nickel(II) perrhenate in P-3m1, W dopant on a Re site, on 1 of 6 sublattice sites by r²SCAN+rVV10 (remark: doubtful) -> lattice constant c 5.958 Å
titanium(IV) sulfide in I41/amd, Sr dopant on a Ti site, on 1 of 8 sublattice sites by r2SCAN meta-GGA -> lattice constant c 10.38 Å, mean distance from the doped site to its 6 nearest neighbours 2.902 Å, change in volume per atom 10.12 %
lithium borocarbide in P63/mmc by r2SCAN meta-GGA (remark: doubtful: two programs disagree under PBEsol) -> lattice constant c 6.991 Å; vs expt.: a = 2.75, c = 7.054 Å (Rietveld refinement of powder diffraction)
Ga2S2Te in I41md, Ca dopant on a Ga site, 25% Ca doping by r2SCAN meta-GGA -> lattice constant c 10.54 Å, mean distance from the doped site to its 4 nearest neighbours 2.825 Å, change in volume per atom 16.97 %
In3Mg4 in P63/m, Si dopant on an In site, 16.7% Si doping by r2SCAN meta-GGA -> lattice constant c 5.160 Å, mean distance from the doped site to its 12 nearest neighbours 3.175 Å, change in volume per atom -2.336 %
FrAgSnF6 in P312 by HSE06 hybrid DFT (remark: doubtful: two programs disagree under PBEsol) -> lattice constant c 6.314 Å
chalcopyrite copper indium disulfide in I-42d, Pt dopant on a Cu site, 25% Pt doping by r2SCAN meta-GGA -> lattice constant c 11.35 Å, mean distance from the doped site to its 4 nearest neighbours 2.378 Å, change in volume per atom 1.279 %
silicon dioxide in R-3, Ga dopant on a Si site, 8.33% Ga doping by HSE06 hybrid DFT -> lattice constant c 7.449 Å, mean distance from the doped site to its 4 nearest neighbours 1.810 Å, change in volume per atom 0.249 %